At the PBE level, the (100) surface of Ni2InSb in Pmn21 (5.8 Å film) shows a work function of 4.29 eV.
According to RPBE, a (110)-oriented TiGeSi surface in No. 22 (8.5 Å film) has a work function of 3.88 eV.
At the PBEsol+D3 level, substitutional lead on the antimony site (site 2 of 2) in a sheet of Bi₂Sb₂SeSTe₄ (1 in 4) (remark: doubtful) shows a work function of 5.83 eV.
According to LDA, a sheet of TiOCl in Pmmn (1 layer) has a work function of 5.35 eV.
According to PBE, a (11-20)-oriented NiAs-type nickel monoantimonide surface (3.9 Å film) has a work function of 4.21 eV.
According to r²SCAN, a (0001)-oriented Cu₃Ga surface in No. 194 (6.4 Å film) has a work function of 4.79 eV.
At the PBEsol level, a (100)-oriented ZrCuSiAs surface in No. 129 (5.5 Å film) shows a work function of 4.62 eV.
At the vdW-DF-C09 level, a (001)-oriented AgCu surface in No. 12 (17.2 Å film) shows a work function of 4.40 eV.
At the PBEsol level, a (10-10)-oriented PtTe surface in No. 194 (11.0 Å film) shows a work function of 4.65 eV.
According to PBE, a (001)-oriented Y₅Ru₂ surface in No. 15 (3.6 Å film) has a work function of 2.06 eV.
At the PBEsol level, a (010)-oriented WMoGeSi₃ surface in No. 38 (6.8 Å film) shows a work function of 4.38 eV.
According to LDA, a (100)-oriented SrCu₂O₃ surface in No. 65 (3.9 Å film) has a work function of 4.80 eV.
At the PBE+D3(BJ) level, a (110) slab of gold (Au) in No. 225 (13.3 Å film) shows a work function of 4.97 eV. When it is measured, the work function is 5.37 eV (fcc, (110) face).
At the PBEsol level, a two-dimensional structure of AlGa₃P₂Br₂ shows a work function of 5.30 eV.
According to PBEsol, a (001)-oriented MoAl₁₂ surface in No. 204 (7.5 Å film) has a work function of 4.12 eV.
At the PBE level, a (001) slab of distrontium copper trioxide (Sr₂CuO₃) in No. 71 (6.4 Å film) shows a work function of 2.22 eV.
At the vdW-DF-cx level, a two-dimensional structure of LuNbS₆ in No. 6 (1 layer) shows a work function of 5.94 eV.
According to r²SCAN, a two-dimensional structure of HfSTe has a work function of 4.97 eV.
According to PBE, a (100)-oriented WMo₃N₂ surface in No. 44 (6.3 Å film) has a work function of 3.63 eV.
At the rev-vdW-DF2 level, a two-dimensional structure of SnZnTeSe in No. 160 (2 layers) (remark: doubtful) shows a work function of 3.68 eV.
According to PBE, a (110)-oriented CaAl₂C₂ surface in No. 10 (7.5 Å film) has a work function of 3.59 eV.
At the PBE level, a (001)-oriented fcc copper surface (5.4 Å film) shows a work function of 4.62 eV. As measured, it has a work function of 4.6 eV (single crystal, (001) face).
According to PW91, a (100)-oriented IrCoSi₂ surface in No. 4 (13.7 Å film) has a work function of 4.62 eV.
At the LDA level, a (0001)-oriented elemental bismuth-I surface (7.8 Å film) (remark: doubtful) shows a work function of 4.30 eV. In experiments on Bi (R-3m), the work function is 4.17 eV (contact potential).